Task: estimate the BLYP result for TlAlPAs [Pmm2, orthorhombic].
Answer: bulk elastic modulus 47 GPa

Task: estimate the PET-OMAD-S (machine-learned potential) result for V2Nb3CN4 [Immm].
Answer: bulk elastic modulus 287 GPa

Task: estimate the PET-OMAD-S (machine-learned potential) result for In5P3As2 [Cm].
Answer: bulk elastic modulus 60 GPa

Q: What does MACE-MPA-0+D3(BJ) (machine-learned potential) give for Al4PAs2Sb [P3m1]?
A: The bulk elastic modulus is 84 GPa.

Task: estimate the PET-OMat-S (machine-learned potential) result for ZrTa2IrCo8 [Cm, monoclinic].
Answer: bulk elastic modulus 212 GPa

Q: What does PET-MAD-S 1.6+D3(BJ) (machine-learned potential) give for ordered InTe0.25Se0.25S0.5 [P3m1, trigonal]?
A: The bulk elastic modulus is 29 GPa.

Task: estimate the SevenNet-0 (machine-learned potential) result for TiWC2 [P4/mmm, tetragonal].
Answer: bulk elastic modulus 343 GPa

Task: estimate the MACE-MPA-0+D3(BJ) (machine-learned potential) result for ordered Al0.5InGa0.5O3 [R3, rhombohedral].
Answer: bulk elastic modulus 189 GPa

Q: What does PET-OMAD-S (machine-learned potential) give for ordered AlSb0.25As0.75 [P-43m, cubic]?
A: The bulk elastic modulus is 62 GPa.

Task: estimate the SevenNet-0 (machine-learned potential) result for zinc metasilicate (ZnSiO3) [Pnma, orthorhombic].
Answer: bulk elastic modulus 225 GPa
Experiment gives ZnSiO3 (ilmenite) a bulk modulus of 216 GPa (K' assumed 4, static compression XRD).

Q: What does MACE-MPA-0 (machine-learned potential) give for CoNiAl2 [P3m1, trigonal]?
A: The bulk elastic modulus is 144 GPa.

Q: What does PET-OMAD-S (machine-learned potential) give for In2Ga5N2Sb5 [Cm, monoclinic] (remark: doubtful: it relaxed to a cell whose proportions differ from the given one's by over 8%)?
A: The bulk elastic modulus is 61 GPa.

Task: estimate the MACE-MPA-0 (machine-learned potential) result for CoPtGeSi [Pmn21, orthorhombic].
Answer: bulk elastic modulus 163 GPa

Task: estimate the PET-OMAD-S (machine-learned potential) result for aluminum nitride (AlN).
Answer: bulk elastic modulus 193 GPa
As measured, AlN (P63mc) has a bulk modulus of 207.9 GPa (wurtzite).

Q: What does DFT (PBEsol) give for L12 NbCo3 [Pm-3m, cubic]?
A: The bulk elastic modulus is 262 GPa.

Task: estimate the SevenNet-0 (machine-learned potential) result for Zr3NiSi4 [Pm, monoclinic].
Answer: bulk elastic modulus 141 GPa